How well do first-principles methods describe C11H4F3NS (P-1)?

Volume: calculated: r2SCAN+rVV10 11.07 Å³/atom | expt.: 11.55 Å³/atom (150 K, diffraction)